{"compound": "trigonal NiRhCo2", "space_group": "P3m1, trigonal", "method": "SevenNet-l3i5 (machine-learned potential)", "cell volume per atom [A^3/atom]": 11.9}
{"compound": "trigonal HfRuN2", "space_group": "P-3m1, trigonal", "method": "SevenNet-0 (machine-learned potential)", "cell volume per atom [A^3/atom]": 11.9}
{"compound": "Mo3Ru3P2", "space_group": "Pm", "method": "PBEsol", "cell volume per atom [A^3/atom]": 14.0}
{"compound": "tetragonal SrPbTi2O6", "space_group": "P4/mmm, tetragonal", "system": "P4/mmm ordering, 33% unlike pairs", "method": "PBEsol", "remark": "doubtful: the cell's symmetry or starting geometry may have kept it from a lower structure", "cell volume per atom [A^3/atom]": 12.0}
{"compound": "PbAl2HfO6", "space_group": "I-42m", "system": "at 10 GPa", "method": "PET-OMat-S (machine-learned potential)", "cell volume per atom [A^3/atom]": 10.1}
{"compound": "TaNbAsP", "space_group": "Imm2", "system": "+1.5% biaxial strain in the (010) plane", "method": "PBEsol", "cell volume per atom [A^3/atom]": 16.6}
{"compound": "CrB-type CaSi", "system": "-3% strain applied along the [010] axis", "method": "PBE", "cell volume per atom [A^3/atom]": 23.5, "measured": "unstrained CaSi (Cmcm): volume 24.22 Å³/atom (diffraction)"}
{"compound": "hexagonal NbSeTe", "space_group": "P-6m2, hexagonal", "system": "P-6m2 ordering, 35% unlike pairs", "method": "PBE+D3(BJ)", "cell volume per atom [A^3/atom]": 23.3}
{"compound": "tetragonal NbWCr2N2", "space_group": "P4/nmm, tetragonal", "method": "r2SCAN", "cell volume per atom [A^3/atom]": 10.8}
{"compound": "orthorhombic MgCdZn2O4", "space_group": "Amm2, orthorhombic", "system": "+0.8% strain applied along the [010] axis", "method": "PBEsol", "cell volume per atom [A^3/atom]": 13.5}
{"compound": "α-Zr", "space_group": "P6_3/mmc, hexagonal", "system": "-3% (10-10) biaxial strain", "method": "EAM (force field)", "cell volume per atom [A^3/atom]": 22.7, "measured": "unstrained Zr (P63/mmc): volume 23.28 Å³/atom (diffraction)"}
{"compound": "trigonal Ga4Al2N3P3", "space_group": "P3m1, trigonal", "system": "at p = 6 GPa", "method": "PBEsol", "cell volume per atom [A^3/atom]": 14.6}
{"compound": "beta-V2H", "space_group": "C2/m, monoclinic", "system": "+3% (001) biaxial strain", "method": "PET-OMAD-S (machine-learned potential)", "cell volume per atom [A^3/atom]": 9.6}
{"compound": "trigonal Co2OTe", "space_group": "P3m1, trigonal", "system": "+3.6% strain applied along the [11-20] axis", "method": "PBEsol", "cell volume per atom [A^3/atom]": 14.7}
{"compound": "YSc2N3", "space_group": "Immm", "system": "at 2 GPa", "method": "rev-vdW-DF2", "cell volume per atom [A^3/atom]": 12.4}
{"compound": "Pb2SnTiO6", "space_group": "Pmm2", "method": "r2SCAN", "cell volume per atom [A^3/atom]": 13.3}
{"compound": "cubic perovskite PbSnO3", "space_group": "Pm-3m, cubic", "method": "MS2", "cell volume per atom [A^3/atom]": 13.4, "measured": "PbSnO3 (Fd-3m): volume 15.39 Å³/atom (diffraction)"}
{"compound": "InGa2N3", "space_group": "I-4m2", "system": "+2% biaxial strain in the (001) plane", "method": "GFN1-xTB (tight binding)", "cell volume per atom [A^3/atom]": 14.4}
{"compound": "monoclinic SnPtSe4", "space_group": "C2/m, monoclinic", "method": "PBE+D3(BJ)", "cell volume per atom [A^3/atom]": 22.9}
{"compound": "orthorhombic In4Ga4As7Sb", "space_group": "Amm2, orthorhombic", "system": "-0.8% strain applied along the [100] axis", "method": "PET-OMat-S (machine-learned potential)", "cell volume per atom [A^3/atom]": 27.4}
{"compound": "cubic Na6AsPO8", "space_group": "P23, cubic", "system": "at p = 2.5 GPa", "method": "PBE", "cell volume per atom [A^3/atom]": 13.5}
{"compound": "monoclinic InGaAl2O6", "space_group": "Cm, monoclinic", "method": "PET-MAD-S 1.6 (machine-learned potential)", "cell volume per atom [A^3/atom]": 10.3}
{"compound": "Sr2MnVO6", "space_group": "P4/mmm", "method": "PBEsol", "cell volume per atom [A^3/atom]": 11.0}
{"compound": "trigonal ordered Cd0.8Hg0.2S", "space_group": "P3m1, trigonal", "method": "PBEsol", "cell volume per atom [A^3/atom]": 25.0}
{"compound": "Mo6SnS8", "space_group": "R-3", "system": "-0.8% uniaxial strain along [0001]", "method": "GFN1-xTB (tight binding)", "cell volume per atom [A^3/atom]": 18.7, "measured": "unstrained Mo6SnS8 (R-3): volume 18.54 Å³/atom (diffraction)"}
{"compound": "tetragonal YHF2", "space_group": "P4/mmm, tetragonal", "method": "PBEsol", "cell volume per atom [A^3/atom]": 19.8}
{"compound": "trigonal Hg2ZnS2Se", "space_group": "P3m1, trigonal", "method": "Stillinger-Weber (force field)", "cell volume per atom [A^3/atom]": 24.2}
{"compound": "tetragonal ordered TiGa0.5Al0.5", "space_group": "P4/mmm, tetragonal", "system": "+2.25% (001) biaxial strain", "method": "PBE", "cell volume per atom [A^3/atom]": 16.4}
{"compound": "tetragonal Pb2ZrTiO6", "space_group": "P4mm, tetragonal", "system": "+2.4% (001) biaxial strain", "method": "SevenNet-l3i5 (machine-learned potential)", "cell volume per atom [A^3/atom]": 14.3}
{"compound": "tetragonal Cu2NiO3", "space_group": "P4_2/mmc, tetragonal", "system": "+2.4% strain applied along the [110] axis", "method": "LDA", "cell volume per atom [A^3/atom]": 10.0}
{"compound": "face-centered cubic Ag", "method": "rSCAN", "cell volume per atom [A^3/atom]": 17.2, "measured": "volume 17.05 Å³/atom (293 K, diffraction)"}
{"compound": "rhombohedral ScZnInO4", "space_group": "R3m, rhombohedral", "method": "LDA", "cell volume per atom [A^3/atom]": 12.3}